With HSE06@PBE, we obtain for a 2D sheet of BiOBr (bismuth oxybromide) (keeping the BiOCl lattice) a computed smallest direct gap of 4.138 eV.
Calculations on KInF3 (R3) with r²SCAN yield a computed smallest direct gap of 3.620 eV.
Calculations on Na2InBiBr6 (R3) with HSE06 yield a computed smallest direct gap of 2.685 eV.
With rMGGAC, we obtain for CHN (I4mm) (at p = 2 GPa) a computed smallest direct gap of 7.322 eV.
With PBEsol+D3(BJ), we obtain for Zn8SeS3Te4 (C2) a computed smallest direct gap of 1.296 eV.
When unstrained SnSe (orthorhombic layered Pmcn, Pnma) is measured, the smallest direct gap is 1.05 eV (300 K, polarised white-light reflection/transmission). When unstrained SnSe (orthorhombic, distorted NaCl, Pnma) is measured, the hole mass is 0.15 m_e. Calculations on SnSe (tin selenide) (P2_1/m) (-2% strain applied along the [100] axis) with HSE06 yield a computed smallest direct gap of 0.865 eV and a hole mass (harmonic mean over directions) of 0.127 m_e.
With LDA, we obtain for TeI4 (tellurium tetraiodide) (I4_1/amd) (+2.4% biaxial (001) strain at constant perpendicular cell length) a computed smallest direct gap of 1.606 eV.
With DD-RSH-CAM, we obtain for Cd3MgS2Te2 (Pmm2) (-0.8% isotropic strain within the (100) plane) a computed smallest direct gap of 1.853 eV.
With LDA, we obtain for RbTlIn2Cl4 (P2/m) a computed smallest direct gap of 1.836 eV.
With HISS, we obtain for ZrHfSe2Te2 (P2/m) a computed smallest direct gap of 0.536 eV.
With PBEsol, we obtain for NaScTe2 (P6_3/mmc) a computed smallest direct gap of 1.102 eV.
Calculations on C6H4Br2O2S (Pc) with r2SCAN+D3(BJ)-ATM yield a computed smallest direct gap of 3.336 eV.
With PBEsol, we obtain for Mg2Cd2SeTe3 (Amm2) a computed smallest direct gap of 1.143 eV.
Experiment gives Al0.2Ga0.8Sb (alloy, F-43m) a band gap of 0.94 eV (300 K, cast ingot, p-type 8.6e17 to 2.8e18 cm-3, optical). Calculations on Ga4AlSb5 (Cm) with LAK yield a computed smallest direct gap of 0.747 eV.
Calculations on CuAgCdGeSe2Te2 (P1) (-1% strain applied along the [010] axis) with r2SCAN0 yield a computed smallest direct gap of 1.475 eV.
With rVV10, we obtain for LiAgPb2S3 (Cm) (keeping the NaLiPb2S3 lattice) a computed smallest direct gap of 0.990 eV.